DFT results

Formula; Symmetry; Case; Theory; Remark; Result; expt.
amorphous HfO₂ surface with an OH density of 6.7 nm⁻²; -; "reaction O-[C3H9Si]* + HfI4 → O-HfI3* + [C3H9Si]I at a full inhibitor layer of (dimethylamino)trimethylsilane (bound by SiMe3(NMe2) + H* → SiC3H9* + C2H7N; 2.5 per nm²), cell footprint 1.19 nm²"; optB88-vdW//r²SCAN+rVV10; "not checked against measurements; one patch of a glass that a learned potential made"; reaction energy (from the separated reactants to the separated products) -0.28 eV; -
Ta5P3; Pnma; -; rev-vdW-DF2; -; volume 15.6 Å³ per atom; volume 15.42 Å³/atom (diffraction)
AsIn₄P₃; P4̄3m; substitutional germanium impurity at the phosphorus site, alloy with ordered site occupancies; HSE; not checked against measurements; "highest stable charge 0.00 e; lowest stable charge -1 e"; -
silicon; -; arsenic interstitial, charge 0, spin 1/2, about Cs symmetry, nucleus: Si with 4 Si at 2.36 to 2.39 Å, 3.04 Å from the atom with the most spin, mean of 2 alike; HSE; -; "net spin on the atom (in its Voronoi cell) 0.020 electrons; net s spin on the atom (in its PAW sphere) 0.007 electrons; net p spin on the atom (in its PAW sphere) 0.004 electrons; net d spin on the atom (in its PAW sphere) 0.001 electrons"; -
H₂O* → OH* + H* on Ir(111) precovered with 5.8 O/nm²; -; 1.03 nm² of surface per periodic cell; rev-vdW-DF2; -; "O-H distance in the transition state (breaking bond) 1.56 Å; magnitude of the transition state's imaginary frequency (rigid slab) 563 cm-1; net Bader charge on the adsorbate in the transition state -0.18 e; zero-point correction to the forward barrier -0.18 eV"; -
gas-phase dissociative electron attachment e⁻ + IrCp(thf) → Ir(thf) + Cp⁻; -; thf: tetrahydrofuran; ωB97M-V//ωB97X-D3(BJ); "not checked against measurements; includes a large, rough spin-orbit shift; a ground state's spin is unsure"; thermochemical threshold energy at 0 K 1.76 eV; -
dissociation of adsorbed SiH₃Cl into adsorbed SiH₃ and adsorbed Cl on the Ru/Si-terminated (110) surface of CsCl-type RuSi; -; -; r²SCAN+rVV10//rev-vdW-DF2; not checked against measurements; reaction energy (each species adsorbed separately) 0.43 eV; -
an extra Sb atom in fluorosilicate glass (SiOF) with 7% F; -; charge 0, mean over cells' lowest sites; r²SCAN+rVV10 on r²SCAN geometries; "not checked against measurements; the glass is a bond-switching model"; "solution energy (against bulk Sb) 2.55 eV; solution energy (against a free Sb atom) -0.25 eV"; -
bare AlN(0001) with a (2×2) Al adatom reconstruction; -; "reaction H2(g) → H* + H* (dissociative adsorption; H goes to the Al rest atom and H to the Al adatom) at an adatom and the nearest rest atom (bare Al and bare Al), calculated in a cell of 1.00 square nanometers"; r²SCAN+rVV10; -; "change in the cell's outward dipole (at the transition state, from the surface before the step) 0.06 e Å; change in the cell's outward dipole (with the products adsorbed, from the surface before the step) 0.02 e Å"; -
CH₃CO* → CH₂CO* + H* on Ru(101̄5); -; -; harmonic transition-state theory on r²SCAN+rVV10//rev-vdW-DF2; the same calculation in rev-vdW-DF2 missed its lab check on barriers; "log10 of the forward rate constant in s⁻¹ (200 °C) 10.3; log10 of the forward rate constant in s⁻¹ (300 °C) 10.7; log10 of the forward rate constant in s⁻¹ (400 °C) 10.9; log10 of the backward rate constant in s⁻¹ (300 °C, per site at unit coverages) 6.6"; -
one H2O molecule on free-standing monolayer h-BN with a triangular nine-atom hole (six B and three N) whose 9 rim atoms each carry one H; -; -; r²SCAN+rVV10; "r2SCAN+rVV10 missed its lab check on the few such cases measured; the top lies outside the opening, and another way may avoid it; only a gas that has settled in a well meets a barrier"; energy relative to the free gas (at the transition state for passing through) -0.32 eV; -
β-Si₃N₄(0001) slab terminated by 6.0 NH₂ and 6.0 NH per square nanometer of surface; -; "surface N atom (bonded to 2 H and Si, and to Hf of the adsorbate; level with the adsorbate-free surface's top heavy atom) beside intact adsorbed HfF4, 0.67 nm⁻² coverage"; r²SCAN on r²SCAN+rVV10 geometries; -; "Bader charge of N (ground state) -1.61 e; Bader charge of N (with the core hole, counting its charge) -1.46 e"; -
splitting of cyclo[C(CHCH₃)CHCHCHCH] into cyclo[C(CHCH₂)CHCHCHCH] and atomic hydrogen on silicon-terminated IrSi(011) (all species adsorbed, axes b < a < c); -; -; harmonic transition-state theory on RPBE//rev-vdW-DF2; -; "log10 of the forward rate constant in s⁻¹ (200 °C) 1.5; log10 of the forward rate constant in s⁻¹ (300 °C) 3.5; log10 of the forward rate constant in s⁻¹ (400 °C) 4.9; log10 of the backward rate constant in s⁻¹ (300 °C, per site at unit coverages) 7.3; log10 of the reaction probability per collision from the gas (300 °C) -9.9"; -
A15 V3Si; Pm-3n; -; optB88-vdW//rev-vdW-DF2; -; harmonic enthalpy of formation at 298 K -0.403 eV/atom; -
ZrO₂:Ba (Pca2₁, 6.25% cation-site substitution, 3.12% of O sites vacant for charge balance); -; (001) thin film under +2% epitaxial strain, equal biaxial, one Zr₃₀Ba₂O₆₂ SQS supercell, single-domain, Cartesian 1 along the longest lattice vector of the polar cell, 3 along +P with fluorite as the zero of polarization; r²SCAN+rVV10; not checked against measurements; "elastic constant C11 223 GPa; elastic constant C22 283 GPa; elastic constant C33 296 GPa; elastic constant C23 82 GPa; elastic constant C13 61 GPa; elastic constant C12 54 GPa"; -
Cl on O's site in amorphous In-Ga-Zn oxide (In:Ga:Zn = 1:1:2); -; at an O site originally bonded to Zn at 1.97 Å, Zn at 2.07 Å, In at 2.13 Å, In at 2.29 Å, Fermi level at the conduction band minimum, against ½Cl2 and ½O2; r²SCAN; "a learned potential made the glass; not checked against measurements; one site in one model; in a larger cell the conduction band may take its electrons; includes a lasting rearrangement of the glass"; formation energy (charge -1) 4.25 eV; -